DFT results

| Compound | Space group | System | Method | Remark | Result | measured |
|---|---|---|---|---|---|---|
| Ba2V2O7 (110) surface | C2/m, #12 | 6.2 Å slab | PBEsol | - | electron affinity (EA) 2.27 eV | - |
| Ti4GeN3 | P63/mmc, #194 | indium on the germanium site (InGe), In doping level: 16.7% | LDA | - | mean density of states in a window of roughly ±0.4 eV centred on E_F 0.434 states/eV per atom | - |
| CsSrF3 | P4/mbm | neutral Sr vacancy, 30-atom cell | r²SCAN+D4 | - | total spin moment per cell 0.000 μB; highest spin moment of any atom 0.489 μB | - |
| Mg5Sb | Cmmm | Sn substituting for Mg (site 2 of 3), 1 in 30 | HSE06 | doubtful: it includes the strain energy of another functional's geometry | substitution energy -0.15 eV | - |
| Sc2PAs | R-3m | (11-20) surface, 3.8 Å film | PBEsol | - | computed direct gap E_g,dir 0.961 eV | - |
| ScIrAu2 | P4/mmm, #123 | neutral vacant gold site (VAu), 32-atom cell, chemical potentials of the pure elements | r2SCAN | - | energy of formation 1.53 eV | - |
| SrCa2Te3 | Immm, #71 | - | PBEsol | doubtful | m_e* 0.34 m_e | - |
| CuSbS | Pnma | (010) surface, 4.0 Å film | PBEsol+D3(BJ) | doubtful: it includes the strain energy of another functional's geometry | surface energy 0.79 J m⁻² | - |
| Mn2Cl2BrI | Cm, #8 | neutral vacant chlorine site (VCl) (site 1 of 2), periodic cell with 24 atoms | r²SCAN+rVV10 | doubtful: the cell, or its vacuum, may be too small for this result | average outward displacement of the defect's nearest neighbors 0.424 angstrom; maximum host-atom displacement 0.545 angstrom | - |
| Rb2ZrCl4Br2 | I4/m | In substituting for Zr, 1 in 4 | HSE06 | - | computed maximum bandgap in the neighbourhood of the Fermi energy 4.078 eV; highest spin moment of any atom 0.144 μB | undoped Rb2ZrCl4Br2 (alloy, Fm-3m): optical gap = 3.78 eV (optical band gap) |
| Sc2TeS | P63/mmc | - | r2SCAN | - | lattice parameter along the a axis 3.852 angstrom; unit-cell edge length c 13.10 angstrom | - |
| Mg2ZrPt3 | P4/mmm, #123 | neutral vacant platinum site (VPt) (next to 4 Mg, 4 Pt and 4 Zr), periodic cell with 24 atoms | revTPSS | - | mean density of states in a window of roughly ±0.4 eV centred on E_F 0.535 states/eV per atom | - |